HISS gives TlMnSbI6(11-20) surface (P312, No. 149) (11.3 Å slab) a maximum spin magnetic moment on a single atom of 4.704 Bohr magnetons.
TASK gives RbMgCrF6 (P312, No. 149) a maximum spin magnetic moment on a single atom of 3.014 Bohr magnetons.
HSE gives a (110) film of Fe4CoAl (about 8 Å thick) a maximum spin magnetic moment on a single atom of 3.186 Bohr magnetons.
HISS gives Zn substituting for Ni in CoFeNiO4 (Imma) (1 in 4) a maximum spin magnetic moment on a single atom of 4.028 Bohr magnetons.
BEEF-vdW gives HNiOCl (Cm, No. 8) a maximum spin magnetic moment on a single atom of 1.529 Bohr magnetons.
r²SCAN predicts that NaNpCO5 (Pmn21, No. 31) has a maximum spin magnetic moment on a single atom of 2.160 Bohr magnetons.
r2SCAN+rVV10 gives Na3CoO2 (P42/mnm) a maximum spin magnetic moment on a single atom of 1.754 Bohr magnetons.
vdW-DF gives the (11-20) surface of NiF3 (R-3) (4.8 Å film) a maximum spin magnetic moment on a single atom of 0.819 Bohr magnetons.
HSE12 gives BaOsFeO6(11-20) surface (P312, No. 149) (7.6 Å slab) a maximum spin magnetic moment on a single atom of 4.105 Bohr magnetons.
r²SCAN predicts that FeAlF6 (R-3, No. 148) has a maximum spin magnetic moment on a single atom of 4.214 Bohr magnetons.
GGA-PBEsol gives NaMoF6(0 0 1) surface (Fm-3m, No. 225) (4.2 Å slab) a maximum spin magnetic moment on a single atom of 0.566 Bohr magnetons.
GGA-PBEsol gives the (1 1 0) surface plane of CuMoO4 (copper molybdate) (Cmcm, No. 63) (4.8 Å slab) a maximum spin magnetic moment on a single atom of 0.597 Bohr magnetons.
HSE predicts that Rb2VCl4Br2(1 0 1) surface (I4/mmm, No. 139) (11.5 Å slab) has a maximum spin magnetic moment on a single atom of 1.006 Bohr magnetons.
optB88-vdW predicts that the (0 1 0) surface plane of Fe2P2O7 (ferrous pyrophosphate) (C2/m, No. 12) (4.0 Å slab) has a maximum spin magnetic moment on a single atom of 3.609 Bohr magnetons.
GGA-PBEsol gives NiTeO4 (P21/c, No. 14) a maximum spin magnetic moment on a single atom of 1.441 Bohr magnetons.
MS0 gives Y15PbN16 (Im-3m, No. 229) (remark: doubtful) a maximum spin magnetic moment on a single atom of 0.172 Bohr magnetons.
HSE predicts that Sc2CuS2Te2O14 (P-1, No. 2) has a maximum spin magnetic moment on a single atom of 0.748 Bohr magnetons.
HSE gives Mn3Co7(1 0 1) surface (P4/mmm, No. 123) (4.8 Å slab) (remark: not the ground state) a maximum spin magnetic moment on a single atom of 3.971 Bohr magnetons.
LDA gives MnS2O6F2 (manganese(II) fluorosulfate) (P-3, No. 147) a maximum spin magnetic moment on a single atom of 4.803 Bohr magnetons.
HSE gives rhombohedral holmium oxyfluoride(10-11) surface (6.4 Å slab) a maximum spin magnetic moment on a single atom of 3.939 Bohr magnetons.
GGA-PBEsol predicts that Ti substituting for Bi in Bi2S3O12 (C2/c) (1 in 4) (remark: doubtful: differences from other cells or methods may come from unequal k-meshes, smearings or other settings) has a maximum spin magnetic moment on a single atom of 0.761 Bohr magnetons.
GGA-PBEsol gives NiAu (P4/nmm, No. 129) (remark: doubtful: the k-mesh, or the interpolation on it, may be too coarse) a maximum spin magnetic moment on a single atom of 0.448 Bohr magnetons.
PBEsol+U predicts that Ag2PdCoF6 (P-1, No. 2) has a maximum spin magnetic moment on a single atom of 2.727 Bohr magnetons.
r2SCAN+rVV10 gives BaMnGa3 (P4/mmm) a maximum spin magnetic moment on a single atom of 2.559 Bohr magnetons.
r2SCAN+rVV10 predicts that Li2CuO2 (lithium cuprate) (C2/m, No. 12) has a maximum spin magnetic moment on a single atom of 0.638 Bohr magnetons. Experimentally, Li2CuO2 (orthorhombic Immm) has an ordered moment of 0.96 μB (for Cu, powder neutron diffraction).
HISS gives CsUCuS3 (Cmcm, No. 63) a maximum spin magnetic moment on a single atom of 1.871 Bohr magnetons.
HSE predicts that the (1 0 0) surface plane of VOF (vanadium(III) oxyfluoride) (Pnma, No. 62) (10.5 Å slab) has a maximum spin magnetic moment on a single atom of 1.719 Bohr magnetons.
r2SCAN+rVV10 gives CoCNO2H5Cl2 (C2/c) a maximum spin magnetic moment on a single atom of 2.603 Bohr magnetons.
r2SCAN+D3(BJ)-ATM gives a neutral Pt-on-Ge antisite (site 1 of 3) in Ti4Pt4Ge3Si (Cm) (36-atom cell) a maximum spin magnetic moment on a single atom of 0.251 Bohr magnetons.
CAM-B3LYP predicts that Li2MoOF5 (Cm, No. 8) (remark: doubtful: differences from other cells or methods may come from unequal k-meshes, smearings or other settings) has a maximum spin magnetic moment on a single atom of 0.547 Bohr magnetons.
r²SCAN gives a tellurium dopant on an iodine site in Cs2CaCl2I2 (I4/mmm, No. 139) (1 out of 10) (remark: doubtful) a maximum spin magnetic moment on a single atom of 0.662 Bohr magnetons.
HSE predicts that LiBa2RuO6(1 1 0) surface (Fm-3m, No. 225) (11.3 Å slab) has a maximum spin magnetic moment on a single atom of 0.592 Bohr magnetons.